Computed values

According to LDA, InScB2N4 in P3m1 has an enthalpy of formation of -0.57 eV per atom.

At the r2SCAN level, CoNi2In3 in P-3m1 shows a theoretical density of 9.415 g cm⁻³, a mean nearest-neighbour distance of 2.691 angstrom, an a of 4.431 angstrom, a length of lattice vector c of 5.403 angstrom and a mean distance d_avg of the 8 nearest atoms from the In site of 2.710 angstrom.

At the PET-MAD-S 1.6 (machine-learned potential) level, CaAs in P6_3/mmc (starting from the NiAs-type structure) shows a volume per atom of 26.3 Å3/atom. Measurements on CaAs (P-62m) find a volume of 26.39 Å³/atom (diffraction).

According to r2SCAN, In2Al3AsBi4 in R3m (keeping the In2Al3AsSb4 lattice) has a mean nearest-neighbour distance of 2.640 angstrom and a mean distance d_avg of the 4 nearest atoms from the Bi site of 2.728 angstrom.

According to PET-OMAD-S (machine-learned potential), LuMoN2 in R-3m has an enthalpy of formation of -1.10 eV per atom.

At the PBEsol0+SOC level, C2H6Cl5SeTa in Cmc2_1 shows a computed energy band gap of 3.90 eV.

According to optB88-vdW, BaMgZnGa2 in F222 has a near-Fermi-level density of states (DOS, window half-width ≈ 0.4 eV) of 0.456 states/eV per atom.

According to r2SCAN, NbSnAs in P4/nmm has a theoretical density of 7.947 g cm⁻³, a mean nearest-neighbour distance of 2.716 angstrom, an a of 3.836 angstrom, a length of lattice vector c of 8.135 angstrom and a mean distance d_avg of the 8 nearest atoms from the Sn site of 2.836 angstrom.

According to HSE06, Ba2Bi2O7 in C2/m has a computed energy band gap of 2.85 eV.

According to vdW-DF, C26H12S8 in P-1 (under 1 GPa) has a computed energy band gap of 1.29 eV.

At the PET-OMat-S (machine-learned potential) level, La4GeP2Se in P-1 shows an aggregate shear-wave velocity VS of 2.488 km s⁻¹ and a Debye temperature ΘD from the average sound velocity of 269.4 K.

At the PBEsol level, Ti2NiSi2 in P4/mbm (remark: without LO-TO splitting) shows a top zone-centre optical mode of 479 1/cm.

According to r2SCAN, InGa3Sb2As2 in P3m1 (uniaxial strain ε = +2.4% along [1-100]) has a strain energy per atom of 3.781 meV atom⁻¹ and a uniaxial stress (tension positive) of 1.942 GPa.

At the PBEsol level, Ag2SnBiTe4 in P2/m shows a near-Fermi-level density of states (DOS, window half-width ≈ 0.4 eV) of 0.319 states/eV per atom.

At the HSE06 level, fct FePt (under 2 GPa) shows a magnetization M of 1.80 μB per atom. Experiment gives FePt (P4/mmm) at ambient pressure a net moment of 1.7 μB/atom.

According to optPBE-vdW, VPt4Se8Te2 in P3m1 has a computed energy band gap of 0.00 eV.

According to r2SCAN, TaCo2 in Fd-3m (spins ferromagnetic) has a near-Fermi-level density of states (DOS, window half-width ≈ 0.2 eV) of 0.879 states/eV per atom, a spin polarization ratio near the Fermi energy of 14.88 % and a maximum atom-resolved spin moment of 1.601 μB.

At the r2SCAN level, PtPdSi in Amm2 (-1.5% uniaxial strain along [100]) shows a longest center-to-vertex distance in the Pt coordination polyhedron of 2.910 angstrom and an average lateral strain of 0.592 %.

At the PBEsol level, TiN in Pm-3m shows a volume per atom of 11.4 Å3/atom. Experiment gives TiN (Fm-3m) a volume of 9.51 Å³/atom (diffraction).

At the PBEsol level, SrSnF6 in R-3 shows an enthalpy of formation of -3.09 eV per atom.

According to WC, MgCr5Te8 in F-43m has a near-Fermi-level density of states (DOS, window half-width ≈ 0.4 eV) of 0.269 states/eV per atom, a spin polarization ratio near the Fermi energy of 89.07 % and a maximum atom-resolved spin moment of 4.015 μB.

At the SevenNet-l3i5 (machine-learned potential) level, Sc2Pt8P in P4/mmm (remark: without LO-TO splitting) shows a top zone-centre optical mode of 302 1/cm.

According to r2SCAN, LiYbAg2P2 in P-3m1 has a bulk modulus B of 76 GPa.

According to r2SCAN, Na2MgTiS4 in I-42m has a bulk modulus B of 34 GPa.